DFT results

Compound  Space group  Case  Functional  Mean atomic volume [Å^3/atom]  lab value
MgCdZnS3  P3m1  -  PBE+D3(BJ)  22.2  -
LiF (lithium fluoride)  -  [001] axis strained uniaxially by +1%  DFT (PBE)  8.5  unstrained LiF (Fm-3m): volume = 8.17 Å³/atom (diffraction)
CsCl-type YCu  -  -  r2SCAN meta-GGA  20.8  -
CsCl-type SbIn  -  -  DFT (PBEsol)  25.9  SbIn (F-43m): volume = 33.85 Å³/atom (diffraction)
L12 Pt3Ag  Pm-3m  -  MACE-MPA-0 (machine-learned potential)  15.9  volume = 14.83 Å³/atom (diffraction)
MoPt  Pmma  -  PET-OMAD-S (machine-learned potential)  14.9  -
AlB2-type magnesium diboride  P6/mmm  [0001] axis strained uniaxially by +1.6%  vdW-DF-cx  9.9  unstrained MgB2 (P6/mmm): volume = 9.68 Å³/atom (diffraction)
TiO  P63/mmc  -  WC  9.4  TiO (Fm-3m): volume = 9.89 Å³/atom (diffraction)
GaBAs2  R3m  -  DFT (PBEsol)  18.0  -
B2 IrAl  -  P = 8 GPa  DFT (PBEsol)  13.0  -
AlB2-type molybdenum diboride  -  -  DFT (PBE)  8.8  volume = 8.14 Å³/atom (diffraction)
SrGaSiH  P3m1  -  DFT (PBE)  19.1  volume = 19.00 Å³/atom (diffraction)